formula, space group, case, theory, remark, theoretical band gap [eV], measured
alpha-PbO2-type tin dioxide, -, pressure: 7.5 GPa, HSE06@PBE, -, 3.42, "SnO2 (Pbcn): band gap = 3.74 eV (film, optical transmission)"
monoclinic Hg2Zn2Se3Te, "Pm, no. 6", -, vdW-DF, -, 0.00, -
orthorhombic Au2PbPSb, "Amm2, no. 38", "+3.6% [010] uniaxial strain, lateral dimensions fixed", GGA-PBEsol, -, 0.00, -
trigonal TiGeSi2O8, "P3m1, no. 156", -, PBE0, -, 6.97, -
trigonal GeBi2Sb2Se7, "P3m1, no. 156", +4.5% shear deformation between [1-100] and [0001], PBE0@PBE, "doubtful: the step to a band edge, which was taken from another method's bands, may not hold here", 0.71, -
Ge8S2Se5Te, Pm, -, rev-vdW-DF2, -, 0.62, -
tetragonal tantala (Ta2O5), "I4/mmm, no. 139", -, HSE06@PBE, -, 3.44, Ta2O5 (phase not stated): band gap = 4.0 eV
RbNaTa2O6, P4/mmm, -, HSE06@PBE, -, 3.90, -